Computed values

Calculations on Zn9In14Te6Se24 [C2] with HSE06 yield a calculated minimum direct band gap of 1.39 eV and a calculated band gap with SOC of 1.14 eV.

With HSE06, we obtain for Y3BiO3 [C2/m] a calculated minimum direct band gap of 1.23 eV and a calculated band gap with SOC of 0.71 eV.

Calculations on Ba2InVO6 [Fm-3m] with HSE06 yield a calculated minimum direct band gap of 3.16 eV.

With HSE06, we obtain for As₂S₂Sr₃Zn₂ [R3̄m] a calculated minimum direct band gap of 1.46 eV.

With HSE06, we obtain for AlRhF6 [R32] a calculated minimum direct band gap of 3.92 eV.

Calculations on NaBiO3 [Fddd] (no spin) with r2SCAN+rVV10 yield a calculated minimum direct band gap of 1.47 eV.

Calculations on Cs8Li4Ga3AlAs8 [C2] with HSE06+D3 yield a calculated minimum direct band gap of 1.57 eV, a calculated band gap with SOC of 1.43 eV, a mass per unit volume of 5.02 g cm⁻³ and an E_compound − E_competing phases of 2 meV per atom.

With HSE06, we obtain for Ag3CrF6 [R-3c] a calculated minimum direct band gap of 3.54 eV.

Calculations on GeK₃Te₃ [C2/c] with r2SCAN+rVV10 yield a calculated minimum direct band gap of 1.55 eV.

Calculations on HfOI2 [Immm] with HSE06 yield a calculated minimum direct band gap of 2.31 eV and a calculated band gap with SOC of 2.08 eV.

Calculations on ordered Mg₀.₇₅Cd₀.₂₅Te [P6₃/mmc] with r2SCAN+rVV10 yield a calculated minimum direct band gap of 0.96 eV. Experiment gives Mg0.75Cd0.25Te (alloy, F-43m) a band gap of 2.8 eV (film).

Calculations on KMnS2 [Pnma] with HSE06 yield a calculated minimum direct band gap of 2.01 eV.